DFT results

- tetragonal hafnium(IV) fluoride: HSE lattice thermal conductivity in its best direction at 300 K by the Boltzmann equation in HSE06 7.41 W/(m K)
- SrYScTe4 [P2/m]: HSE lattice thermal conductivity in its best direction at 300 K by the Boltzmann equation in HSE06 3.22 W/(m K)
- Ag2CdZn3Ga2Se8 [P1]: HSE lattice thermal conductivity in its best direction at 300 K by the Boltzmann equation in HSE06 2.82 W/(m K)
- M-type erbium tantalate: HSE lattice thermal conductivity in its best direction at 300 K by the Boltzmann equation in HSE06 6.89 W/(m K)
- Cu<sub>2</sub>SrO<sub>2</sub> [I4<sub>1</sub>/amd], temperature: 300: HSE lattice thermal conductivity in its best direction at 300 K by the Boltzmann equation in HSE06 2.44 W/(m K), mean lattice thermal conductivity with one isotope of each element at 300 K by the Boltzmann equation in HSE06 2.29 W/(m K), share of the heat-carrying phonons' scattering that is by four-phonon collisions at 300 K by the Boltzmann equation in HSE06 20.5 %, free path beyond which half of the heat is carried at 300 K by the Boltzmann equation in HSE06 10.9 nm, lattice thermal conductivity along a at 300 K by the Boltzmann equation in HSE06 2.20 W/(m K), lattice thermal conductivity along b at 300 K by the Boltzmann equation in HSE06 2.20 W/(m K)
- Cu2MgSnS4 [I-42m]: HSE lattice thermal conductivity in its best direction at 300 K by the Boltzmann equation in HSE06 5.61 W/(m K)
- germanium diselenide (GeSe<sub>2</sub>) [I-42d]: HSE lattice thermal conductivity in its best direction at 300 K by the Boltzmann equation in HSE06 4.45 W/(m K)
- GaMg<sub>2</sub>SbO<sub>6</sub> [R3], temperature: 300: HSE lattice thermal conductivity in its best direction at 300 K by the Boltzmann equation in HSE06 12.77 W/(m K), mean lattice thermal conductivity with one isotope of each element at 300 K by the Boltzmann equation in HSE06 11.86 W/(m K), share of the heat-carrying phonons' scattering that is by four-phonon collisions at 300 K by the Boltzmann equation in HSE06 4.2 %, free path beyond which half of the heat is carried at 300 K by the Boltzmann equation in HSE06 65.8 nm, lattice thermal conductivity along a at 300 K by the Boltzmann equation in HSE06 11.26 W/(m K), lattice thermal conductivity along b at 300 K by the Boltzmann equation in HSE06 11.26 W/(m K)
- stannite-type CZGS: HSE lattice thermal conductivity in its best direction at 300 K by the Boltzmann equation in HSE06 8.34 W/(m K)
- B-site ordered inverse spinel NFO [P4<sub>1</sub>22], temperature: 300, grain: 20: HSE (remark: without scattering by spins) lattice thermal conductivity in its best direction at 300 K by the Boltzmann equation in HSE06 26.28 W/(m K), mean lattice thermal conductivity with one isotope of each element at 300 K by the Boltzmann equation in HSE06 25.38 W/(m K), lattice thermal conductivity along a at 300 K by the Boltzmann equation in HSE06 24.63 W/(m K), lattice thermal conductivity along b at 300 K by the Boltzmann equation in HSE06 24.63 W/(m K), lattice thermal conductivity along c at 300 K by the Boltzmann equation in HSE06 26.28 W/(m K); vs expt.: NiFe2O4 (Fd-3m): thermal conductivity = 12.3 W/(m K) (polycrystal, 93.3% dense, 300 K, laser flash diffusivity)
- rhombohedral bismuth(III) selenide [R-3m], temperature: 300: HSE06+D3 lattice thermal conductivity in its best direction at 300 K by the Boltzmann equation in HSE06 3.03 W/(m K), mean lattice thermal conductivity with one isotope of each element at 300 K by the Boltzmann equation in HSE06 2.48 W/(m K), share of the heat-carrying phonons' scattering that is by four-phonon collisions at 300 K by the Boltzmann equation in HSE06 6.0 %, free path beyond which half of the heat is carried at 300 K by the Boltzmann equation in HSE06 27.9 nm, lattice thermal conductivity along a at 300 K by the Boltzmann equation in HSE06 3.03 W/(m K), lattice thermal conductivity along b at 300 K by the Boltzmann equation in HSE06 3.03 W/(m K); vs expt.: thermal conductivity = 1.74 W/(m K) (in the basal plane, 300 K, less the electrons' part, lattice part)
- ZrCa<sub>2</sub>O<sub>4</sub> [Pbam], temperature: 300: HSE lattice thermal conductivity in its best direction at 300 K by the Boltzmann equation in HSE06 12.88 W/(m K), mean lattice thermal conductivity with one isotope of each element at 300 K by the Boltzmann equation in HSE06 8.49 W/(m K), share of the heat-carrying phonons' scattering that is by four-phonon collisions at 300 K by the Boltzmann equation in HSE06 6.2 %, free path beyond which half of the heat is carried at 300 K by the Boltzmann equation in HSE06 22.5 nm, lattice thermal conductivity along a at 300 K by the Boltzmann equation in HSE06 6.28 W/(m K), lattice thermal conductivity along b at 300 K by the Boltzmann equation in HSE06 6.04 W/(m K)
- ZrBa<sub>6</sub>O<sub>8</sub> [Fm-3m], temperature: 300: HSE lattice thermal conductivity in its best direction at 300 K by the Boltzmann equation in HSE06 1.67 W/(m K), mean lattice thermal conductivity with one isotope of each element at 300 K by the Boltzmann equation in HSE06 1.68 W/(m K), share of the heat-carrying phonons' scattering that is by four-phonon collisions at 300 K by the Boltzmann equation in HSE06 16.0 %, free path beyond which half of the heat is carried at 300 K by the Boltzmann equation in HSE06 5.0 nm, lattice thermal conductivity along a at 300 K by the Boltzmann equation in HSE06 1.67 W/(m K), lattice thermal conductivity along b at 300 K by the Boltzmann equation in HSE06 1.67 W/(m K)
- WLa<sub>6</sub>O<sub>12</sub> [R-3]: HSE lattice thermal conductivity in its best direction at 300 K by the Boltzmann equation in HSE06 3.30 W/(m K)
- Hf<sub>3</sub>O<sub>3</sub>N<sub>2</sub> [Cmcm]: HSE lattice thermal conductivity in its best direction at 300 K by the Boltzmann equation in HSE06 18.45 W/(m K)
- TiLu<sub>2</sub>O<sub>5</sub> [Ama2]: HSE lattice thermal conductivity in its best direction at 300 K by the Boltzmann equation in HSE06 7.23 W/(m K)
- Nd2GeO5 [P21/c], temperature: 300: HSE lattice thermal conductivity in its best direction at 300 K by the Boltzmann equation in HSE06 1.96 W/(m K), mean lattice thermal conductivity with one isotope of each element at 300 K by the Boltzmann equation in HSE06 1.75 W/(m K), share of the heat-carrying phonons' scattering that is by four-phonon collisions at 300 K by the Boltzmann equation in HSE06 12.8 %, free path beyond which half of the heat is carried at 300 K by the Boltzmann equation in HSE06 9.2 nm, lattice thermal conductivity along a at 300 K by the Boltzmann equation in HSE06 1.56 W/(m K), lattice thermal conductivity along b at 300 K by the Boltzmann equation in HSE06 1.79 W/(m K)
- HgAg<sub>2</sub>SiTe<sub>2</sub>Se<sub>2</sub> [C2], temperature: 300: HSE lattice thermal conductivity in its best direction at 300 K by the Boltzmann equation in HSE06 0.53 W/(m K), mean lattice thermal conductivity with one isotope of each element at 300 K by the Boltzmann equation in HSE06 0.50 W/(m K), share of the heat-carrying phonons' scattering that is by four-phonon collisions at 300 K by the Boltzmann equation in HSE06 32.6 %, free path beyond which half of the heat is carried at 300 K by the Boltzmann equation in HSE06 38.7 nm, lattice thermal conductivity along a at 300 K by the Boltzmann equation in HSE06 0.51 W/(m K), lattice thermal conductivity along b at 300 K by the Boltzmann equation in HSE06 0.52 W/(m K)
- ThAgCsS<sub>3</sub> [Cmcm], temperature: 300: HSE lattice thermal conductivity in its best direction at 300 K by the Boltzmann equation in HSE06 2.63 W/(m K), mean lattice thermal conductivity with one isotope of each element at 300 K by the Boltzmann equation in HSE06 1.52 W/(m K), share of the heat-carrying phonons' scattering that is by four-phonon collisions at 300 K by the Boltzmann equation in HSE06 21.0 %, free path beyond which half of the heat is carried at 300 K by the Boltzmann equation in HSE06 10.9 nm, lattice thermal conductivity along a at 300 K by the Boltzmann equation in HSE06 2.63 W/(m K), lattice thermal conductivity along b at 300 K by the Boltzmann equation in HSE06 0.45 W/(m K)
- CuYBaSe<sub>3</sub> [Cmcm]: HSE lattice thermal conductivity in its best direction at 300 K by the Boltzmann equation in HSE06 2.67 W/(m K), rise in the lattice thermal conductivity in HSE06 at 300 K with one isotope of each element 0.77 %
- SmAsO4 [I41/a], temperature: 300: HSE lattice thermal conductivity in its best direction at 300 K by the Boltzmann equation in HSE06 8.81 W/(m K), mean lattice thermal conductivity with one isotope of each element at 300 K by the Boltzmann equation in HSE06 8.01 W/(m K), share of the heat-carrying phonons' scattering that is by four-phonon collisions at 300 K by the Boltzmann equation in HSE06 2.8 %, free path beyond which half of the heat is carried at 300 K by the Boltzmann equation in HSE06 39.4 nm, lattice thermal conductivity along a at 300 K by the Boltzmann equation in HSE06 8.81 W/(m K), lattice thermal conductivity along b at 300 K by the Boltzmann equation in HSE06 8.81 W/(m K)
- MgCd<sub>2</sub>P<sub>2</sub>O<sub>8</sub> [P-1]: HSE lattice thermal conductivity in its best direction at 300 K by the Boltzmann equation in HSE06 3.69 W/(m K)
- Ga<sub>2</sub>SiS [I-42d]: HSE lattice thermal conductivity in its best direction at 300 K by the Boltzmann equation in HSE06 12.44 W/(m K)
- CoSrBaN<sub>2</sub> [C2/m], temperature: 300: HSE (remark: without scattering by spins, k-mesh untested) lattice thermal conductivity in its best direction at 300 K by the Boltzmann equation in HSE06 4.09 W/(m K), mean lattice thermal conductivity with one isotope of each element at 300 K by the Boltzmann equation in HSE06 3.38 W/(m K), lattice thermal conductivity along a at 300 K by the Boltzmann equation in HSE06 2.64 W/(m K), lattice thermal conductivity along b at 300 K by the Boltzmann equation in HSE06 3.49 W/(m K), lattice thermal conductivity along c at 300 K by the Boltzmann equation in HSE06 3.13 W/(m K)
- CsTlO2 [P63/mmc], temperature: 300: HSE lattice thermal conductivity in its best direction at 300 K by the Boltzmann equation in HSE06 2.74 W/(m K), mean lattice thermal conductivity with one isotope of each element at 300 K by the Boltzmann equation in HSE06 2.42 W/(m K), share of the heat-carrying phonons' scattering that is by four-phonon collisions at 300 K by the Boltzmann equation in HSE06 9.0 %, free path beyond which half of the heat is carried at 300 K by the Boltzmann equation in HSE06 5.5 nm, lattice thermal conductivity along a at 300 K by the Boltzmann equation in HSE06 2.74 W/(m K), lattice thermal conductivity along b at 300 K by the Boltzmann equation in HSE06 2.74 W/(m K)
- Pb2SnO4 [P42/mbc], temperature: 300: HSE lattice thermal conductivity in its best direction at 300 K by the Boltzmann equation in HSE06 5.93 W/(m K), mean lattice thermal conductivity with one isotope of each element at 300 K by the Boltzmann equation in HSE06 4.03 W/(m K), share of the heat-carrying phonons' scattering that is by four-phonon collisions at 300 K by the Boltzmann equation in HSE06 12.4 %, free path beyond which half of the heat is carried at 300 K by the Boltzmann equation in HSE06 63.3 nm, lattice thermal conductivity along a at 300 K by the Boltzmann equation in HSE06 3.03 W/(m K), lattice thermal conductivity along b at 300 K by the Boltzmann equation in HSE06 3.03 W/(m K)
- chalcopyrite lithium indium telluride: HSE lattice thermal conductivity in its best direction at 300 K by the Boltzmann equation in HSE06 6.95 W/(m K)
- BiCaLi [Pnma]: HSE lattice thermal conductivity in its best direction at 300 K by the Boltzmann equation in HSE06 3.40 W/(m K)